First-principles data

With HSE06, we obtain for Cs2Ta3I5Br4 in C2/m a calculated Eg (direct) of 1.77 eV and a calculated E_gap with SO coupling of 1.65 eV.

Calculations on SrZn2Sb2 in P-3m1 with r2SCAN yield a modulus of rigidity (G) of 19 GPa and a Young modulus of 51 GPa.

Calculations on Cs2BiInCl6 in Fm-3m with HSEsol yield an average volume per atom of 35.7 Å³/atom.

Calculations on Ra2AcNbO6 in C2/m with HSE06 yield a calculated Eg (direct) of 4.62 eV, a density ρ of 8.39 g/cm3 and an energy relative to the most stable decomposition products of 15 meV/atom.

With r2SCAN, we obtain for Ti6Co8Ni8Si7 in Fm-3m a heat of formation of -0.62 eV atom⁻¹.

Calculations on GdMg5Rh4 in P4/m with r2SCAN yield a max. atomic moment of 7.05 Bohr magnetons, a μ_0M_s of 0.00 T, a magnitude of the spin polarisation of the Fermi-level density of states of 0.0 % and an energy change from FM to the most stable non-FM ordering of -3 meV per magnetic atom.

Calculations on Rb2CoPdF6 in Fm-3m with r2SCANh yield a max. atomic moment of 2.58 Bohr magnetons and a μ_0M_s of 0.08 T.

Calculations on CuGeSeI in P3m1 with HSE06 yield a calculated Eg (direct) of 1.12 eV.

Calculations on (PBrCl2)(POCl3) in P-1 with r2SCAN+D4 yield an average volume per atom of 27.1 Å³/atom.

With r2SCAN, we obtain for WNiIr in P21/m an average volume per atom of 13.5 Å³/atom.

Calculations on Na5MgGeSb in P-6m2 with r2SCAN+rVV10 yield a density ρ of 2.65 g/cm3, an energy relative to the most stable decomposition products of 38 meV/atom and an E_coh per atom of 2.14 eV atom⁻¹.

Calculations on WSeBr4 in P-1 with r2SCAN+rVV10 yield an average volume per atom of 29.9 Å³/atom.

With r2SCAN, we obtain for ZrTaWB6 in P63/mmc a heat of formation of -0.60 eV atom⁻¹.

Calculations on WCrB4 in P6/mmm with r2SCAN yield an incompressibility of 271 GPa.

Calculations on LiNiF4 in P-421m with HSE06 yield a magnetization M of 0.17 μB per atom.

With r2SCANh, we obtain for SrCa2Bi2 in Cmc21 an average volume per atom of 36.0 Å³/atom.

With r2SCAN, we obtain for Na3NbO4 in P2/c an average volume per atom of 12.0 Å³/atom. Measurements on Na3NbO4 (C2/m) find a volume of 12.16 Å³/atom (20 K, diffraction).

Calculations on Li7Mn2Sn4O14 in C2 with r2SCAN+U yield a calculated band-gap energy of 0.74 eV.

Calculations on CsLiFe2O4 in P21 with r2SCAN yield an average volume per atom of 15.8 Å³/atom.

Calculations on La3Cr4O12 in Pmmm with PBE yield a calculated band-gap energy of 0.00 eV.

With r2SCAN+U, we obtain for RaCrF4 in I4/mcm (remark: the magnetic order is undecided) a magnetization M of 0.00 μB per atom.

With r2SCAN+rVV10, we obtain for As2PoTe2 in Pnma a heat of formation of 0.07 eV atom⁻¹.

Calculations on KCuTiSe3 in Cmc21 with r2SCAN yield a magnetization M of 0.00 μB per atom.

Calculations on MnSbO4 in P-1 with r2SCAN+rVV10 yield an average volume per atom of 10.8 Å³/atom.